Simulation summary

| compound | space group | case | method | remark | result | expt. |
|---|---|---|---|---|---|---|
| Ta3NbWMo3 | No. 35 | - | PET-OMAD-S (machine-learned potential) | - | softest optical mode frequency at q = 0 (negative if unstable) 38.87 cm^-1 | - |
| AgTaO3 | R-3c | - | PET-OMAD-S+D3(BJ) (machine-learned potential) | - | average volume per atom 11.7 A^3/atom | AgTaO3 (R3c): volume 12.10 Å³/atom (diffraction) |
| WMoS4 | - | sheet, -2% biaxial strain in its plane | LDA | - | conduction band minimum below the vacuum level 4.24 eV | - |
| ZrMoP2 | No. 44 | +1.5% uniaxial strain along [001] | PBE | - | density of states N(E) averaged over approximately EF ± 0.2 eV 0.298 states/eV per atom | - |
| AuIn2 | No. 164 | - | PBE | - | B0 46 GPa | - |
| CuSn2ZnO4 | No. 99 | - | rev-vdW-DF2 | - | calculated density 5.368 g cm⁻³; average nearest-neighbor distance 2.049 angstrom; unit-cell edge length a 3.861 angstrom; c 8.931 angstrom; avg. NN distance at the Cu site (4 neighbors) 1.963 angstrom | - |
| LuDyFe4 | No. 216 | +2.4% biaxial strain in the (001) plane, other dimensions held | PBEsol | - | magnetic moment per atom 0.19 Bohr magnetons per atom | - |
| GaNbS4 | No. 187 | - | PBE+D3(BJ) | - | calculated density 4.402 g cm⁻³; average nearest-neighbor distance 2.460 angstrom; unit-cell edge length a 3.378 angstrom; c 11.11 angstrom; avg. NN distance at the Ga site (6 neighbors) 2.442 angstrom | - |
| silicon carbide | No. 156 | - | PBEsol | - | density of states N(E) averaged over approximately EF ± 0.4 eV 0.118 states/eV per atom | - |
| titanium dioxide(B) | No. 12 | -3% uniaxial strain along [010] | GFN1-xTB (tight binding) | - | hole effective mass mh* harmonically averaged over directions 2.817 mₑ; energy difference ΔE with respect to the unstrained lattice 5.553 meV per atom; tension-positive uniaxial stress -5.727 GPa | unstrained TiO2 (anatase, I41/amd): hole mass 0.8 m_e |
| HfCoSi | No. 216 | -0.75% biaxial strain in the (110) plane | PBEsol | - | density of states N(E) averaged over approximately EF ± 0.2 eV 1.460 states/eV per atom; average vF 1.696 10⁵ m/s; spin polarization P close to the Fermi level -23.00 %; largest on-site spin moment 0.402 μ_B; energy difference ΔE with respect to the unstrained lattice 1.278 meV per atom; average in-plane stress (σxx + σyy)/2 (tensile > 0) -1.663 GPa | - |
| B4PN3 | No. 215 | - | PET-OMat-S (machine-learned potential) | - | GH 249.7 GPa; E_Hill 578.0 GPa; stiffness matrix element C11 556.2 GPa; stiffness matrix element C12 143.5 GPa; stiffness matrix element C44 283.6 GPa; Poisson's ratio from the Hill-averaged bulk and shear moduli 0.157 | - |
| ZnC2S4 | No. 14 | -0.5% uniaxial strain along [001] | r²SCAN+D3(BJ) | - | energy difference ΔE with respect to the unstrained lattice 0.049 meV per atom; tension-positive uniaxial stress -0.143 GPa | - |
| Ge2Si3 | No. 160 | - | MS2 | - | calculated band gap 0.96 eV | - |
| CaSrTi2O6 | No. 99 | +1.5% biaxial strain in the (001) plane | PBE | doubtful | electron effective mass 0.65 mₑ | - |
| tantalum carbide | No. 194 | - | PBEsol | - | calculated density 12.42 g cm⁻³; average nearest-neighbor distance 2.130 angstrom; unit-cell edge length a 3.688 angstrom; c 4.380 angstrom; avg. NN distance at the Ta site (4 neighbors) 2.145 angstrom | TaC (Fm-3m): density 14.3 g/cm³ (298 K) |
| NbTi4N5 | No. 166 | - | LDA | - | density of states N(E) averaged over approximately EF ± 0.2 eV 0.442 states/eV per atom | - |
| α-tin | No. 227 | - | rev-vdW-DF2 | - | B0 33 GPa | bulk modulus 42.5 GPa (semiconducting form) |
| Mn3Pt3Ni2 | No. 99 | - | rSCAN | not the ground state | density of states N(E) averaged over approximately EF ± 0.2 eV 0.414 states/eV per atom; spin polarization P close to the Fermi level -12.65 %; largest on-site spin moment 3.876 μ_B | - |
| InV2CoH6 | No. 38 | - | LDA | - | calculated density 6.383 g cm⁻³; average nearest-neighbor distance 1.695 angstrom; unit-cell edge length a 4.466 angstrom; unit-cell parameter b 3.168 angstrom; c 10.36 angstrom; avg. NN distance at the In site (7 neighbors) 2.325 angstrom | - |
| Cs2Ge2Br3I3 | No. 8 | -3.6% biaxial strain in the (001) plane, other dimensions held | PBEsol | doubtful | distance from iodine to the closest atom in its first coordination shell 2.767 angstrom | - |
| cubic BiAlO3 | - | at 2 GPa | PBEsol+D3(BJ) | - | average volume per atom 10.3 A^3/atom | - |
| rock-salt GeSe | Fm-3m | - | PBEsol | - | average volume per atom 21.5 A^3/atom | GeSe (Pnma): volume 22.57 Å³/atom (diffraction) |
| Pt2GeSi | No. 123 | at 8 GPa | rSCAN | - | calculated band gap 0.00 eV | - |
| TaSi3C2Ge2 | No. 156 | - | PET-OMat-S (machine-learned potential) | doubtful: it includes the strain energy of another functional's geometry | ΔHf 0.19 eV atom⁻¹ | - |
| EuTa2O6 | No. 123 | -1.6% biaxial strain in the (001) plane | PBE | - | unit-cell edge length a 3.904 angstrom; c 8.085 angstrom; calculated density 8.220 g cm⁻³; average nearest-neighbor distance 2.052 angstrom; distance from oxygen to the closest atom in its first coordination shell 1.926 angstrom; largest O–ligand distance in the first coordination shell 2.116 angstrom | - |
| HfSnSe2Te2 | - | 2D sheet | PBEsol | - | unit-cell edge length a 3.809 angstrom; unit-cell parameter b 6.910 angstrom; average nearest-neighbor distance 2.726 angstrom; out-of-plane distance between the outermost atoms 3.401 angstrom; distance from tellurium to the closest atom in its first coordination shell 2.905 angstrom; largest Te–ligand distance in the first coordination shell 2.949 angstrom | - |
| CdZnCl4 | - | 2D sheet | HSE06 | - | conduction band minimum below the vacuum level 3.35 eV | - |
| Sr3CdFe2O6 | No. 12 | - | PET-OMat-S (machine-learned potential) | - | B0 87 GPa | - |
| Na2Bi2S3Se | No. 44 | -0.8% uniaxial strain along [001] | LDA | - | average volume per atom 23.0 A^3/atom | - |
| HgB2CSn | No. 31 | - | RPBE | - | density of states N(E) averaged over approximately EF ± 0.2 eV 0.252 states/eV per atom | - |
| MgGaAlO4 | No. 74 | +1.5% biaxial strain in the (001) plane | PBEsol | - | hole effective mass mh* harmonically averaged over directions 1.553 mₑ; energy difference ΔE with respect to the unstrained lattice 2.790 meV per atom; average in-plane stress (σxx + σyy)/2 (tensile > 0) 3.182 GPa | - |